Calculated properties

[GW (G0W0 from PBE)] GaAl3N4 (P-4m2, tetragonal): calculated E_g^dir = 4.673 eV [experiment: Al0.75Ga0.25N (alloy, wurtzite, P63mc): band gap = 5.25 eV (film, 300 K, deep-UV photoluminescence)]
[HSE03] Sn3SSe5, isolated sheet, +1% in-plane biaxial strain: calculated E_g^dir = 1.373 eV
[HSE06] LiI (Fm-3m), at 1 GPa: calculated E_g^dir = 5.372 eV [experiment: LiI (rock salt, Fm-3m) at ambient pressure: band gap = 6.1 eV (mostly low-temperature values)]
[HSE06] Cu4In3GaO8 (P2/m, monoclinic), +3% uniaxial deformation along [100]: calculated E_g^dir = 1.932 eV
[mBJ] Cd2SSe (P-4m2, tetragonal), -2.4% (001) biaxial strain: calculated E_g^dir = 2.082 eV
[GW (G0W0 from PBE)] TiO2 (I41/amd), on the lattice of HfO2: calculated E_g^dir = 3.179 eV [experiment: unstrained TiO2 (anatase, I41/amd): smallest direct gap = 3.98 eV (experiment quoted from earlier work)]
[r²SCAN] BaO2 (Pnma, orthorhombic): calculated E_g^dir = 4.069 eV
[HSE06@PBE] Ga2Al3P2As3 (Imm2): calculated E_g^dir = 2.005 eV
[PBE] rock-salt KCl: calculated E_g^dir = 5.044 eV [experiment: band gap = 8.5 eV (NaCl structure, approximate value)]
[PBE0@PBE] CaO2 (I4/mmm, tetragonal): calculated E_g^dir = 6.101 eV
[GW (G0W0 from PBE)] HfSnO4 (Cmmm): calculated E_g^dir = 4.002 eV
[PBE0@PBE] GaB3N2As2 (Pmm2, orthorhombic), at 2 GPa: calculated E_g^dir = 2.619 eV